CsNaCl₂ (Fm3̄m, cubic) by r2SCAN+rVV10 -> cell volume per atom 29.0 Å³/atom
Rb₂HgF₄ (I4/mmm, tetragonal) by r2SCAN meta-GGA -> cell volume per atom 20.6 Å³/atom
cesium thallium trichloride (Fm3̄m, cubic) by r2SCAN meta-GGA -> cell volume per atom 34.9 Å³/atom
MgAlPSe (Pmn2₁, orthorhombic) by r2SCANh -> cell volume per atom 23.1 Å³/atom
RbAuTe₂ (P4/mbm, tetragonal) by r2SCAN+rVV10 -> cell volume per atom 34.7 Å³/atom
LaRh3Ge2 (Imma) by r2SCAN meta-GGA -> cell volume per atom 17.4 Å³/atom
K2CuMnCl6 (Cmc21) by r2SCAN+U+rVV10 -> cell volume per atom 23.2 Å³/atom
YZnGa (P6₃mc, hexagonal) by r2SCAN meta-GGA -> cell volume per atom 19.9 Å³/atom
lithium caesium sulphate (F4̄3m, cubic) by r2SCAN0 -> cell volume per atom 16.7 Å³/atom [measured: CsLiSO4 (Pnma): volume 16.19 Å³/atom (diffraction)]
K₃Ru₂O₈ (R3̄m, rhombohedral) by r2SCAN meta-GGA -> cell volume per atom 16.7 Å³/atom
BaNbF₇ (R3, rhombohedral) by r2SCAN meta-GGA -> cell volume per atom 13.8 Å³/atom
RbEuBr₃ (Pnma, orthorhombic) by r2SCAN meta-GGA -> cell volume per atom 38.2 Å³/atom
MgV₂O₃ (P6₃/mcm, hexagonal) by r2SCAN+U -> cell volume per atom 9.8 Å³/atom
MgMn₂SeF₄ (P4̄m2, tetragonal) by r2SCAN+U -> cell volume per atom 16.6 Å³/atom
sodium tetratungstate (Fmm2, orthorhombic) by r2SCAN+U -> cell volume per atom 12.5 Å³/atom
Cs2PtAs2 (Cmcm) by r2SCAN meta-GGA -> cell volume per atom 36.4 Å³/atom
zirconium(II) chloride (P1̄, triclinic) by r2SCAN+D4 -> cell volume per atom 22.5 Å³/atom [measured: ZrCl2 (R3m): volume 21.33 Å³/atom (diffraction)]
MgGa₂Br₄ (Fd3̄m, cubic) by DFT (PBE) -> cell volume per atom 33.7 Å³/atom
Fe₃O₂Br₅ (C2, monoclinic) by r2SCAN+U+rVV10 -> cell volume per atom 28.8 Å³/atom
TiFe₄Al₈ (I4/mmm, tetragonal) by r2SCAN meta-GGA -> cell volume per atom 13.8 Å³/atom
FeCrO₃ (R3̄, rhombohedral) by r2SCAN+U -> cell volume per atom 9.9 Å³/atom
potassium tetrahydroaluminate (P4₂/nmc, tetragonal) by HSE06 hybrid DFT -> cell volume per atom 16.7 Å³/atom [measured: KAlH4 (I41/a): volume 15.62 Å³/atom (diffraction)]
ilmenite-type magnesium metasilicate by r2SCAN+U -> cell volume per atom 8.8 Å³/atom [measured: volume 8.75 Å³/atom (diffraction)]
LiTaO₂F₂ (Cmmm, orthorhombic) by r2SCAN meta-GGA -> cell volume per atom 11.2 Å³/atom
Cs₂TlSrBr₅ (P1̄, triclinic) by r2SCAN meta-GGA -> cell volume per atom 47.6 Å³/atom
Lu₃SbO₇ (Cmcm, orthorhombic) by r2SCANh -> cell volume per atom 12.6 Å³/atom
filled beta-Mn-type Mo₃Ni₂N by r2SCAN meta-GGA -> cell volume per atom 12.0 Å³/atom [measured: volume 12.17 Å³/atom (diffraction)]
L21 ScNi₂Ga by r2SCAN meta-GGA -> cell volume per atom 13.4 Å³/atom [measured: volume 13.67 Å³/atom (diffraction)]
Ta₃NbCoOs₃ (R3̄m, rhombohedral) by r2SCAN meta-GGA -> cell volume per atom 15.7 Å³/atom
Y₅Bi₃ (I4/mmm, tetragonal) by r2SCAN+rVV10 -> cell volume per atom 30.1 Å³/atom [measured: Y5Bi3 (Pnma): volume 28.87 Å³/atom (diffraction)]
La₂Ni₅C₃ (P4/mbm, tetragonal), spin-restricted by r2SCAN meta-GGA -> cell volume per atom 13.8 Å³/atom [measured: La2Ni5C3 (P4/mbm): volume 13.98 Å³/atom (diffraction)]
aluminium orthophosphate (I4̄3m, cubic) by r2SCAN meta-GGA -> cell volume per atom 20.9 Å³/atom [measured: AlPO4 (P3121): volume 12.89 Å³/atom (diffraction)]